With HSE06, we obtain for CaPtAs2O8 in C2/m (+1% isotropic strain within the (001) plane) a volume per atom of 13.3 Å3/atom.

With PBEsol+D3(BJ)+U, we obtain for Cd5ZnO6 in P-4m2 a volume per atom of 18.4 Å3/atom.

Calculations on B2 PdCu in Pm-3m with WC yield a volume per atom of 13.1 Å3/atom. Experimentally, it has a volume of 13.34 Å³/atom (diffraction).

With HISS+SOC, we obtain for SrLaAgSSe2 in Cmcm a volume per atom of 26.4 Å3/atom.

With optB88-vdW, we obtain for ZnGeAs2 in C2 a volume per atom of 24.1 Å3/atom. In experiments on ZnGeAs2 (I-42d), the volume is 22.40 Å³/atom (diffraction).

With bond-order (force field), we obtain for zinc-blende CdSe in F-43m (-2% biaxial strain in the (110) plane) a volume per atom of 27.1 Å3/atom. Experiment gives unstrained CdSe (P63mc) a volume of 28.05 Å³/atom (diffraction).

With HSE06, we obtain for ScCuSSe in C2/m a volume per atom of 19.9 Å3/atom.

Calculations on Pd3Zn in I4/mmm with r2SCAN-L yield a volume per atom of 14.9 Å3/atom.

With PBEsol, we obtain for rock-salt zirconium carbide (ε_[111] = +1%, uniaxial) a volume per atom of 12.8 Å3/atom. Experimentally, unstrained ZrC (Fm-3m) has a volume of 12.98 Å³/atom (298 K, diffraction).

With HSE06, we obtain for half-Heusler TiPtGe a volume per atom of 17.4 Å3/atom.

Calculations on Ti6CuSn2 in P-62m with r2SCAN+SOC yield a volume per atom of 17.7 Å3/atom.

Calculations on InGa5P6 in P3m1 with GFN1-xTB (tight binding) yield a volume per atom of 22.9 Å3/atom.

With AM05, we obtain for MgSc2Pd3 in P4/mmm (under 5 GPa) a volume per atom of 16.2 Å3/atom.

With r2SCAN, we obtain for Sc3Zn2Ga in P-3m1 a volume per atom of 18.5 Å3/atom.

Calculations on ordered CuIn0.5Al0.5Se2 in I-4 with r2SCAN yield a volume per atom of 23.0 Å3/atom.

With PBEsol, we obtain for AgGaSiSe4 in I-4 a volume per atom of 23.8 Å3/atom.

With r2SCAN-L, we obtain for ordered In0.5Al1.5NAs in P3m1 a volume per atom of 17.5 Å3/atom.

With PET-OMAD-S (machine-learned potential), we obtain for Ti2W2CN3 in Pmm2 a volume per atom of 10.0 Å3/atom.

With PET-OMat-S+D3(BJ) (machine-learned potential), we obtain for HfCl2I2 in P2/c a volume per atom of 34.4 Å3/atom.

With rev-vdW-DF2, we obtain for Pb3Sn2S2Se3 in R3m (-1.5% biaxial strain in the (11-20) plane) a volume per atom of 27.8 Å3/atom.

Calculations on NiPt3Cu8 in P-3m1 with r2SCAN yield a volume per atom of 12.5 Å3/atom.

Calculations on Pd2CdZn6 in P-62m with rev-vdW-DF2 yield a volume per atom of 15.4 Å3/atom.

With LDA, we obtain for ordered Mg0.5Zn0.5Te in P-4m2 a volume per atom of 29.6 Å3/atom.

Calculations on MgCd2S2Se in I-4m2 with PBEsol yield a volume per atom of 25.1 Å3/atom.

Calculations on β-TiIr in Pm-3m with HSE06 yield a volume per atom of 14.8 Å3/atom. In the lab, TiIr (P4/mmm) shows a volume of 14.74 Å³/atom (diffraction).

Calculations on CNH6F in R3m (+1.5% isotropic strain within the (0001) plane) with HSE06+D3 yield a volume per atom of 8.3 Å3/atom.

Calculations on chromium monogermanide in P213 (+0.5% isotropic strain within the (001) plane) with MACE-MPA-0 (machine-learned potential) yield a volume per atom of 13.9 Å3/atom.

With r2SCAN+rVV10, we obtain for Sc5Co4Fe in P4/mmm a volume per atom of 15.7 Å3/atom.

With mBEEF, we obtain for body-centered cubic barium (-3% isotropic strain within the (001) plane) a volume per atom of 65.5 Å3/atom. In the lab, unstrained Ba (Im-3m) shows a volume of 63.44 Å³/atom (300 K, diffraction).

Calculations on W2CoPt in Pmm2 with BEEF-vdW yield a volume per atom of 14.6 Å3/atom.

Calculations on Nb2MnRu in Fm-3m with HSE06 yield a volume per atom of 14.9 Å3/atom.

With HSE06+D3, we obtain for bromosilane in Cmc21 (under 1 GPa) a volume per atom of 16.3 Å3/atom.